optB86b-vdW predicts that ScSbSe3 (P21/m, monoclinic) (under uniaxial strain of +1% in the [100] direction) has a computed lowest direct bandgap of 0.825 eV.
DFT (r2SCAN) predicts that strontium titanium trioxide (P21/m, monoclinic) (under uniaxial strain of +3% in the [001] direction) has an a-axis lattice constant of 5.792 Å, a b of 3.816 Å, a unit-cell edge length c of 8.071 Å, a ρ_calc of 3.675 g/cc, an average distance from each atom to its closest neighbor of 1.959 Å and a shortest Ti–neighbor distance in the first coordination shell of 1.749 Å. Measurements on unstrained SrTiO3 (tausonite, cubic perovskite, Pm-3m) find a density of 5.12 g/cm³.
PET-OMat-S (machine-learned potential) gives Al3Ni2Pt2Co4Si (Fmm2, orthorhombic) a bulk modulus of 143 GPa.
hybrid DFT (HSE06) gives SnGeSe4 (I-4) a computed lowest direct bandgap of 2.362 eV.
DFT (r2SCAN) gives strontium indium oxide (P21/m, monoclinic) a static εr of 11.9. Experimentally, SrIn2O4 (Pnma) has a static permittivity of 11.2 (polycrystal, infrared reflectivity).
DFT-LDA gives Cu2LaSiAs (I4mm, tetragonal) a density of states within about 0.2 eV of the Fermi energy of 0.333 states/eV per atom.
r2SCAN+SOC gives Y2NBi (P4/nmm, tetragonal) a density of states within about 0.2 eV of the Fermi energy of 0.069 states/eV per atom.
DFT-LDA gives InAlY2I8 (P-1, triclinic) (remark: doubtful: the gap is so narrow that the bands may be inverted) a hole conductivity effective mass (directional harmonic mean) of 0.338 mₑ.
LMBJ gives RbAsTe2 (R3m, rhombohedral) a conduction-band effective mass of 0.16 mₑ.
PET-MAD-S 1.6 (machine-learned potential) predicts that Be2LiKAs2 (P-3m1, trigonal) has a shear modulus (VRH average) of 37.62 GPa, a VRH-averaged elastic modulus E of 89.84 GPa, a c11 of 154.0 GPa, a c12 of 32.04 GPa, a c13 of 12.21 GPa and a c33 of 64.46 GPa.
DFT (PBEsol) predicts that Hg5Mg2S7 (R3m, rhombohedral) (shear strain of +1.5% between the [0001] and [1-100] directions) has a lowest zone-center optical phonon frequency (negative if imaginary) of 15.58 cm⁻¹.
BEEF-vdW predicts that Sn4NiCo (R-3m, rhombohedral) has a mean atomic volume of 20.7 Å^3/atom.
SevenNet-0 (machine-learned potential) predicts that Hg2Cd4S3TeSe2 (Cm, monoclinic) (ε_biax = -1.2% in the (001) plane) (remark: without LO-TO splitting) has a maximum zone-center phonon frequency (no LO-TO splitting) of 264 cm⁻¹.
PET-OMat-S (machine-learned potential) gives AlAu2Zr (P63/mmc, hexagonal) a c44 of 49.78 GPa, a Hill-averaged Poisson ratio of 0.351, an isotropic aggregate VP of 4.111 km/s, a transverse elastic wave velocity in the polycrystal of 1.969 km/s and an elastic Debye temperature θD of 248.0 K.
DFT (PBEsol) gives InPd3 (Pm-3m, cubic) (under uniaxial strain of +1.6% in the [110] direction) a lowest zone-center optical phonon frequency (negative if imaginary) of 117.2 cm⁻¹.
DFT-LDA gives In6PSb4As (C2, monoclinic) (remark: doubtful: it includes the strain energy of another functional's geometry) a ΔEf of -0.12 eV per atom.
DFT (r2SCAN) gives ordered Sn0.25Si0.25Ge0.5 (P3m1, trigonal) (external pressure of 4.5 GPa) a density of states within about 0.2 eV of the Fermi energy of 0.061 states/eV per atom.
DFT (PBEsol) predicts that CuCd (Pnma) (remark: doubtful) has a density of states within about 0.2 eV of the Fermi energy of 0.281 states/eV per atom.
DFT (PBEsol) gives Li2SnN2 (P-3m1) a lowest zone-center optical phonon frequency (negative if imaginary) of 253.3 cm⁻¹, a mean κ_lat (T = 300 K) of 11.50 W/m-K, a κph(300 K) perpendicular to the c axis of 14.06 W/m-K, a c-axis phonon thermal conductivity κph at T = 300 K of 6.371 W/m-K and an average κL at 300 K (isotopically pure) of 11.86 W/m-K.
MACE-MPA-0 (machine-learned potential) predicts that Cd5Y (F-43m, cubic) has a c11 of 42.35 GPa, a c12 of 43.71 GPa and a c44 of 5.45 GPa.
PET-OMAD-S (machine-learned potential) predicts that NbAg3SeTe3 (R3m, rhombohedral) has a shear modulus (VRH average) of 11.01 GPa, a VRH-averaged elastic modulus E of 28.47 GPa, a c11 of 34.46 GPa, a c12 of 13.72 GPa, a c13 of 18.30 GPa and a c33 of 38.83 GPa.
HSE03 gives aluminium nitride (F-43m, cubic) (ε_biax = +2% in the (001) plane) a computed lowest direct bandgap of 5.052 eV. Measurements on AlN (F-43m) find a smallest direct gap of 5.93 eV (film, spectroscopic ellipsometry).
GW (G0W0 from LDA) gives B1 strontium monoxide a computed band gap of 5.36 eV. Measurements on it find a band gap of 6.0 eV.
PET-MAD-S 1.6+D3(BJ) (machine-learned potential) predicts that LaAt3 (Cmcm, orthorhombic) has a mean atomic volume of 41.4 Å^3/atom.
r2SCAN+D3(BJ)-ATM gives BaSrHf2O6 (R3) a conduction-band effective mass of 0.47 mₑ.
DFT (PBEsol) predicts that TiSi2C3 (P3m1) (at 5 GPa) has a mean atomic volume of 10.9 Å^3/atom.
PET-MAD-S 1.6+D3(BJ) (machine-learned potential) predicts that GaClBrI (P21/m, monoclinic) has a mean atomic volume of 35.1 Å^3/atom.
vdW-DF-cx gives CuIr2Mg3 (Cmmm, orthorhombic) a ΔEf of -0.21 eV per atom.
DFT (PBEsol) gives Pd6TaMg (P4/mmm, tetragonal) a bulk modulus of 184 GPa.
hybrid DFT (HSE06) gives ScAg2BO4 (I-4, tetragonal) (shear strain of +3.6% between the [100] and [001] directions) a computed lowest direct bandgap of 2.919 eV.
MACE-MPA-0 (machine-learned potential) gives NiMgO2 (I41/amd, tetragonal) (+2% (001) biaxial strain, out-of-plane dimension fixed) (remark: not the ground state; without LO-TO splitting) a maximum zone-center phonon frequency (no LO-TO splitting) of 422 cm⁻¹.
DFT (r2SCAN) predicts that Ni5V (C2/m, monoclinic) has a lowest zone-center optical phonon frequency (negative if imaginary) of 181.1 cm⁻¹.